First-principles data

Crystal; Space group; Case; Functional; Result; observed
V2CrMo; P4/mmm; -; r²SCAN; mean atomic volume 13.3 Å^3/atom; -
Li2MgSiS4; I-42m, tetragonal; -; r²SCAN; mean atomic volume 19.9 Å^3/atom; -
TaRh3Co3Al; Amm2; +0.75% shear strain between [001] and [010]; PBEsol; "DOS near EF (about ±0.2 eV) 0.943 states/eV per atom; strain energy 0.258 meV/atom; τ 0.869 GPa"; -
CdI2-type iron(II) bromide; -; spins parallel; r2SCAN+rVV10; "DOS near EF (about ±0.4 eV) 0.719 states/eV per atom; degree of spin polarisation around EF -100 %; highest spin magnetic moment among all atomic sites 3.573 μB"; FeBr2 (CdI2-type, P-3m1): ordered moment 4.4 μB (for Fe)